Computed values

Calculations on α-Sn2Hg3K2S8 with optB88-vdW yield a calculated least direct gap of 1.66 eV.

Calculations on ZnB12O24H10 (P2_1/c, no. 14) with rev-vdW-DF2 yield a calculated least direct gap of 5.73 eV.

With B3LYP, we obtain for perovskite CoHoO3 (on the r2SCAN+U structure) (remark: 4f levels left out) a calculated least direct gap of 3.38 eV.

With r2SCANh, we obtain for Tl-2212 (Cu2CaBa2Tl2O8) a calculated least direct gap of 1.42 eV.

With r2SCAN, corrected for spin-orbit coupling, we obtain for Ta2Tl4S11 (P-1, no. 2) a calculated least direct gap of 1.70 eV.

With QSGW, we obtain for In2HgS4 (Fd-3m, no. 227) (on the r2SCAN structure) a calculated least direct gap of 2.03 eV. Experiment gives it a smallest direct gap of 1.75 eV (optical reflection).

With r2SCAN0, we obtain for γ-Sn3N4 (on the r2SCAN structure) a calculated least direct gap of 2.59 eV. Measurements on Sn3N4 (Fd-3m) find a band gap of 1.6 eV (powder, soft X-ray absorption and emission spectroscopy).

With LC-ωPBE, we obtain for 1:2 ordered perovskite Ta2MgBa3O9 (on the r2SCAN structure) a calculated least direct gap of 10.48 eV.

Calculations on MnPb2O4 (P-42_1c, no. 114) with PBE0 yield a calculated least direct gap of 3.33 eV.

With G₀W₀@HSE06, we obtain for Li4GeS4 (Pnma, no. 62) (on the r2SCAN structure) a calculated least direct gap of 4.83 eV. In experiments on Li4GeS4 (Pnma), the band gap is 4.13 eV (orthorhombic).

With HSE06 with spin-orbit coupling, we obtain for In2Ba2Se5 (Pbca, no. 61) (on the r2SCAN+rVV10 structure) a calculated least direct gap of 2.27 eV.

Calculations on diamond cubic Si (Fd-3m) (on the r2SCAN structure) with G₀W₀@r2SCAN yield a calculated least direct gap of 3.42 eV. In experiments on Si (Fd-3m), the smallest direct gap is 3.4 eV (300 K).

With AM05, we obtain for rhodochrosite (MnCO3) (R-3c) a calculated least direct gap of 2.23 eV.

Calculations on cubic spinel In2CdO4 (on the r2SCAN structure) with G₀W₀@r2SCAN yield a calculated least direct gap of 2.81 eV.

Calculations on hexagonal Na3Sb with MS2 yield a calculated least direct gap of 0.86 eV. Measurements on it find a band gap of 1.1 eV (hexagonal, n-type photocathode).

Calculations on NaScSe2O6 (Pnma, no. 62) (on the r2SCAN structure) with LAK yield a calculated least direct gap of 4.48 eV. In experiments on it, the optical gap is 5.5 eV (298 K, UV-vis diffuse reflectance).